Calculated properties

Within PBEsol, monoclinic V3Mn3Sn2 in Pm, monoclinic (ε_[010] = +2%, uniaxial) (remark: doubtful) is found to have a density of states within about 0.2 eV of the Fermi level of 0.818 states/eV per atom, a spin polarisation near the Fermi level of 10.54 %, a largest spin moment on one atom of 1.746 μB, an energy relative to the unstrained cell of 3.375 meV/atom and a uniaxial stress, positive in tension of 3.742 GPa.
K2PdBr4 in I4/mmm was studied in PW91 (remark: doubtful), where its density of states within about 0.2 eV of the Fermi level equals 0.210 states/eV per atom.
tetragonal Sb2POBr in P4/nmm, tetragonal (keeping the Sb2POCl lattice) was studied in LDA, where its density of states within about 0.2 eV of the Fermi level equals 0.167 states/eV per atom.
orthorhombic OsRuB4 in Pmm2, orthorhombic (+1% (001) biaxial strain) was studied in PBEsol, where its density of states within about 0.2 eV of the Fermi level equals 0.215 states/eV per atom, its energy relative to the unstrained cell equals 3.670 meV/atom and its mean in-plane stress, positive in tension equals 6.473 GPa.
orthorhombic Cr2ZrTiN4 in Pmm2, orthorhombic ([010] axis strained by +1.5%, remaining dimensions unchanged) was studied in PBE, where its density of states within about 0.2 eV of the Fermi level equals 0.277 states/eV per atom, its spin polarisation near the Fermi level equals -42.70 % and its largest spin moment on one atom equals 2.412 μB.
CsTiBr3 in P63/mmc (+2% uniaxial strain along [1-100]) was studied in revPBE, where its density of states within about 0.2 eV of the Fermi level equals 0.762 states/eV per atom, its spin polarisation near the Fermi level equals 80.91 % and its largest spin moment on one atom equals 1.389 μB.
Within PBEsol, L12 GaNi3 is found to have a density of states within about 0.2 eV of the Fermi level of 0.938 states/eV per atom, a mean Fermi velocity of 2.339 10⁵ m/s, a spin polarisation near the Fermi level of -40.09 %, a largest spin moment on one atom of 0.257 μB, a Drude plasma energy (mean over directions) of 4.340 eV and a resistivity times mean free path, ρλ (mean over directions) of 9.464 10⁻¹⁶ Ω m².
Within PBEsol, NiO in Fm-3m (+1.6% biaxial strain in the (110) plane, other dimensions held) (remark: not the ground state) is found to have a density of states within about 0.2 eV of the Fermi level of 0.704 states/eV per atom, a mean Fermi velocity of 2.770 10⁵ m/s, a spin polarisation near the Fermi level of -5.00 % and a largest spin moment on one atom of 1.396 μB. Experimentally, unstrained NiO (Fm-3m) has an ordered moment of 1.698 μB (for Ni, 300 K, neutron powder diffraction).
Within r²SCAN, orthorhombic Cd4S2SeTe in Pmmm, orthorhombic (remark: doubtful) is found to have a density of states within about 0.2 eV of the Fermi level of 0.084 states/eV per atom.
Within PBE, NiAu2Cu in C2/m (at 3 GPa) (remark: doubtful) is found to have a density of states within about 0.2 eV of the Fermi level of 0.566 states/eV per atom.
Within LDA, cubic ordered Zr0.75Ti0.25C in Pm-3m, cubic (keeping the HfZr3C4 lattice) (remark: doubtful) is found to have a density of states within about 0.2 eV of the Fermi level of 0.149 states/eV per atom.
Within PBEsol, orthorhombic Re3B in Cmcm, orthorhombic (external pressure of 9 GPa) is found to have a density of states within about 0.2 eV of the Fermi level of 0.543 states/eV per atom.